* Ga2AlBP4 in Cm, monoclinic: PET-MAD-S 1.6+D3(BJ) (machine-learned potential) V/N 17.7 Å³/atom
* BaCdSbF in P4/nmm: PBE V/N 26.6 Å³/atom [measured: volume = 25.53 Å³/atom (200 K, diffraction)]
* LaGaO3 (lanthanum gallate) in I4/mcm, tetragonal: PBE V/N 12.2 Å³/atom [measured: LaGaO3 (Pnma): volume = 11.78 Å³/atom (diffraction)]
* HfZr3V2Re6 in P3m1, trigonal: PBE V/N 17.2 Å³/atom